Calculated properties

Formula; Space group; Case; measured; Method; Remark; Result
B2 MnZn; -; -; volume = 14.47 Å³/atom (diffraction); r2SCAN; -; volume 14.3 Å³/atom
barium gold phosphide (BaAu₂P₄); Fddd; biaxially strained by +1% in the (010) plane; unstrained BaAu2P4 (Fddd): volume = 22.54 Å³/atom (293 K, diffraction); r2SCAN; -; volume 23.5 Å³/atom
lanthanum lutetium silver oxide (LaLuAg₂O₂); Imma; -; -; MS1; -; volume 19.4 Å³/atom
scandium indium aluminum nitride (Sc₃In₂AlN₆); Amm2; -; -; HSE06; -; calculated band gap 1.94 eV
Nb5TiCN5; P3m1; -; -; PET-OMat-S (machine-learned potential); -; volume 11.0 Å³/atom
Cu2SiO3; Imm2; -; -; MS1; -; density of states within about 0.2 eV of the Fermi level 0.274 states/eV per atom
D019 GaFe₃; -; [0001] axis strained by +1.6%, remaining dimensions unchanged; -; r²SCAN+SOC; -; net magnetic moment 1.81 μB/atom
Hg-Y-Au-Ga compound HgYAuGa; F-43m; -; -; rSCAN; -; volume 20.7 Å³/atom
2H-CuScO₂; P6₃/mmc; under uniaxial strain of -2% in the [1-100] direction; unstrained CuScO2 (P63/mmc): volume = 12.78 Å³/atom (11 K, diffraction); r2SCAN; -; volume 12.6 Å³/atom
La-Pt-Ni-Sn compound LaPtNiSn; R3m; -; -; PET-OMat-S (machine-learned potential); without LO-TO splitting; highest zone-center phonon frequency 195 cm-1
hexagonal close-packed Al; -; strained +2.4% in shear between [1-100] and [0001]; -; PET-OMAD-S (machine-learned potential); -; lowest optical phonon at the zone centre (negative if imaginary) 132.4 cm⁻¹
calcium bismuth sulfide (CaBi₂S₄); Cmcm; -; -; PBEsol; -; volume 24.6 Å³/atom
indium aluminum oxide (InAlO₂); Pna2₁; -; -; SevenNet-0 (machine-learned potential); -; volume 16.7 Å³/atom
Zr2C; P-3m1; -; -; LDA; -; volume 16.5 Å³/atom
Hf-Au-In compound HfAu₂In; P4/mmm; -; -; r2SCAN; -; "resistivity times mean free path, ρλ (in the basal plane) 9.686 10⁻¹⁶ Ω m²; resistivity times mean free path, ρλ (along c) 13.21 10⁻¹⁶ Ω m²"
Sr-In compound SrIn₄; I4/mmm; -; -; r²SCAN+SOC; -; density of states within about 0.2 eV of the Fermi level 0.229 states/eV per atom
Sc-Pt-Zn compound ScPtZn; P-62m; -; -; vdW-DF-cx; -; density of states within about 0.2 eV of the Fermi level 0.754 states/eV per atom
cesium gold chloride (Cs₂AuCl); R-3m; -; -; PBEsol; -; static dielectric constant 6.4
Pb₂GeSn; P3m1; -; -; PBEsol; -; "elastic constant C33 61.67 GPa; elastic constant C44 12.83 GPa; Poisson's ratio (Hill average) 0.331; longitudinal speed of sound in a polycrystal 2.796 km/s; transverse speed of sound in a polycrystal 1.405 km/s; elastic Debye temperature 143.8 K"
Ga₂K₂S₃Te; P3m1; at p = 1 GPa; -; r²SCAN+D3(BJ); -; density of states within about 0.2 eV of the Fermi level 0.481 states/eV per atom
BiCaO₂I; I4mm; -; -; MACE-MPA-0 (machine-learned potential); -; lowest optical phonon at the zone centre (negative if imaginary) 39.82 cm⁻¹
Sb2OS2; Cmc21; -; Sb2OS2 (P-1): volume = 22.01 Å³/atom (diffraction); rVV10; -; volume 22.2 Å³/atom
cobalt copper nitride (Co₃CuN); Pm-3m; -; -; r2SCAN; -; "density of states within about 0.2 eV of the Fermi level 0.388 states/eV per atom; spin polarisation near the Fermi level -58.53 %; largest spin moment on one atom 1.638 μB"
yttrium indium scandium oxide (Y₂InSc₃O₆); C2/m; -; -; PBEsol; -; formation energy -2.55 eV/atom
Si₂CGe; Pmm2; under uniaxial strain of -2.25% in the [010] direction; -; HSE06; -; calculated band gap 0.00 eV
Cd2MnS3; P63mc; +1% biaxial strain in the (11-20) plane; -; PBEsol; not the ground state; lowest optical phonon at the zone centre (negative if imaginary) 25.43 cm⁻¹
Mn3Si; Pm-3n; on the lattice of Mo3Si; -; HISS; "doubtful; without LO-TO splitting"; highest zone-center phonon frequency 425 cm-1
1T-VTe₂; -; strained +2.25% in shear between [1-100] and [11-20]; -; HSE12s; -; calculated band gap 0.00 eV
Al₂NiAu₂Zr₃Mg; Amm2; -; -; LDA; -; formation energy -0.59 eV/atom
AuBe5-type ZrNi5; F-43m; -; -; HSE06; without LO-TO splitting; highest zone-center phonon frequency 403 cm-1
Zr-Ru-Fe-Sn compound ZrRuFeSn; F-43m; -; -; PBEsol; without LO-TO splitting; highest zone-center phonon frequency 225 cm-1
Ta-Ir compound TaIr₃; P6₃/mmc; -; -; r2SCAN; -; formation energy -0.73 eV/atom